According to r²SCAN, Ga2SiAs [P-4m2, no. 115] has a volume of 22 Å³/atom. At the r²SCAN level, Mg6Ti2VO5N4 [P2/c, no. 13] shows a volume of 9 Å³/atom. According to r²SCAN, Mo9TcGe2B4 [Cm, no. 8] (no spin) has a volume of 13 Å³/atom. At the r²SCAN level, NaPb2LaSe4 [Imma] shows a volume of 29 Å³/atom. According to r²SCAN, Ni3PtZn4 [I4/mmm] has a volume of 12 Å³/atom. According to r²SCAN, BeAl2O4 [R-3, no. 148] has a volume of 10 Å³/atom. Experimentally, BeAl2O4 (Pnma) has a volume of 8.16 Å³/atom (diffraction). According to r²SCAN, GdMgRuB6 [P2/m, no. 10] has a volume of 10 Å³/atom. At the r²SCAN+U level, LiMnF3 [Cc, no. 9] shows a volume of 11 Å³/atom. At the r²SCAN+U level, La4Cu2O9 [Pbcn, no. 60] shows a volume of 15 Å³/atom. At the r²SCAN+rVV10 level, (B3P4H16)(BF4) [Cm] shows a volume of 10 Å³/atom. At the HSE06+D3 level, RuAl2 [P63/mmc, no. 194] shows a volume of 15 Å³/atom. According to r²SCAN+rVV10, Cs14Rb4O7 [P-3, no. 147] has a volume of 47 Å³/atom. At the r²SCAN level, AlHf6O9N3 [R3, no. 146] shows a volume of 11 Å³/atom. According to r²SCAN+U, Zn2NiO4 [P4122, no. 91] has a volume of 10 Å³/atom. At the r²SCAN level, ordered Sn0.2Si0.8 [R-3m, no. 166] shows a volume of 23 Å³/atom. At the r²SCAN+rVV10 level, In2SnSe3 [P3m1, no. 156] shows a volume of 30 Å³/atom.